According to DFT-r2SCAN, CdInAlSnN4 (I-4, No. 82) has a calculated density of 6.33 g/cc, an energy relative to competing phases of 95 meV per atom and an atomisation energy per atom of 4.03 eV atom⁻¹.

According to DFT-r2SCAN, the (101) surface of FeCo2Al4 (I4/mmm, No. 139) has a surface energy σ of 1.96 J/m².

According to r2SCAN+rVV10, the (0001) surface of AlGeTe (P-3m1, No. 164) has a valence band maximum below the vacuum level of 4.93 eV.

According to DFT-r2SCAN, Y8Bi7Te9 (P-4m2, No. 115) has a net spin moment of 0.00 μB/atom.

According to DFT-PBEsol, HfRe (Pm-3m, No. 221) has a K0 of 224 GPa.

According to DFT-r2SCAN, TaNb2O6 (P21/c, No. 14) has a calculated density of 7.23 g/cc, an energy relative to competing phases of 32 meV per atom and an atomisation energy per atom of 7.03 eV atom⁻¹.

At the DFT-r2SCAN level, the (001) surface of Ti2Au (I4/mmm, No. 139) shows an E_vac − EF of 4.58 eV.

According to DFT-r2SCAN, Zr6In3C4 (P63/mmc, No. 194) has a net spin moment of 0.00 μB/atom.

At the DFT-r2SCAN level, the (111) surface of Ta6FeIr (Pm-3, No. 200) shows a surface energy σ of 2.85 J/m².

At the DFT-HSE06 level, CuScS2 (C2/m, No. 12) shows a calculated lowest direct bandgap of 1.98 eV. In the lab, CuScS2 (P3m1) shows a smallest direct gap of 2.3 eV (optical absorption).

At the DFT-r2SCAN level, Ga33O47 (Pm, No. 6) shows an elongation ratio of the Wulff shape of 1.03, a relative area of the most exposed facet family in the Wulff construction of 52 %, an average surface energy γ_avg of the Wulff particle of 1.03 J/m² and a sphericity (Wulff construction) of 0.80.

According to r2SCAN+rVV10, the (331) surface of Ga4As3P (P-43m, No. 215) (remark: may be polar) has a surface energy σ of 1.10 J/m².

According to DFT-r2SCAN, Rb6K12Tm5AgV12O48 (C2/m, No. 12) has a calculated density of 4.03 g/cc and an energy relative to competing phases of 14 meV per atom.

At the DFT-HSE06 level, AlThTaO6 (P212121, No. 19) shows a net spin moment of 0.00 μB/atom.

According to DFT-r2SCAN, Sr2IrBe (R3m, No. 160) has a shear modulus of elasticity of 12 GPa and a modulus of elasticity of 31 GPa.

According to r2SCAN+rVV10, against HSE06's band edges, a germanium substitutional on arsenic (GeAs) in TlAgCd2As2Se6 (I-42m, No. 121) has an acceptor level position above Ev of 0.55 eV and a min(ET − EV, EC − ET) for the deepest defect level of 0.55 eV.